Within PBE0, cubic AlAs is found to have a calculated electronic band gap of 2.91 eV. When it is measured, the band gap is 2.16 eV (cubic, indirect).
Within mBJ, tetragonal HfSiO<sub>4</sub> in I4<sub>1</sub>md is found to have a calculated electronic band gap of 5.25 eV. When HfSiO4 (amorphous) is measured, the band gap is 6.0 eV.
Within GW (G0W0@PBE), cubic BaTiO3 in Pm-3m is found to have a calculated electronic band gap of 3.06 eV. Experimentally, BaTiO3 (Pm-3m) has a band gap of 3.41 eV (thermal gap from high-temperature equilibrium conductivity (above 600 C), conductivity minimum vs PO2).
A 2D slab of MoTe<sub>2</sub> was studied in r2SCAN+rVV10, where its calculated electronic band gap equals 1.17 eV.
monoclinic GeSiAs<sub>2</sub>O in Cc was studied in PBE+D3(BJ), where its calculated electronic band gap equals 0.77 eV.
Within LDA, hexagonal Ag<sub>3</sub>Au<sub>3</sub>InSn in P-6m2 (3:3 superlattice) is found to have a calculated electronic band gap of 0.00 eV.
Within HSE06@PBE, PbFCl-type BaFBr is found to have a calculated electronic band gap of 6.05 eV. In experiments on it, the optical gap is 7.6 eV (excitation spectrum threshold).
Within LDA, monoclinic AlGaAsSb in Pm (3:3 superlattice) is found to have a calculated electronic band gap of 0.00 eV.
tetragonal Pt in I4/mmm was studied in PBE, where its calculated electronic band gap equals 0.00 eV. Experiment gives Pt (phase not stated) a band gap of 0 eV (a metal, no gap).
trigonal In<sub>2</sub>O<sub>3</sub> in P-3m1 was studied in LDA, where its calculated electronic band gap equals 0.64 eV. Experiment gives In2O3 (cubic bixbyite, Ia-3) a band gap of 2.9 eV.
Within HSE03, a 2D slab of AsSbSe<sub>2</sub>Te (bilayer, one layer rotated by 180°, Se directly above Se) is found to have a calculated electronic band gap of 0.78 eV.
Within PBE, trigonal MoWN<sub>2</sub> in P3m1 (4:4 superlattice) is found to have a calculated electronic band gap of 0.00 eV.
Within rev-vdW-DF2, SnGeSSe in Pm is found to have a calculated electronic band gap of 0.58 eV.
3C-GaP was studied in PBEsol, where its calculated electronic band gap equals 1.52 eV. When GaP (F-43m) is measured, the band gap is 2.26 eV (approximate).
tetragonal BaSrTi<sub>2</sub>O<sub>6</sub> in P4/mmm (1:1 superlattice) was studied in HSE06, where its calculated electronic band gap equals 3.25 eV. As measured, Ba0.5Sr0.5TiO3 (alloy, Pm-3m) has an optical gap of 3.96 eV (film).
orthorhombic PbHfN<sub>2</sub> in Ima2 was studied in PBE, where its calculated electronic band gap equals 2.13 eV.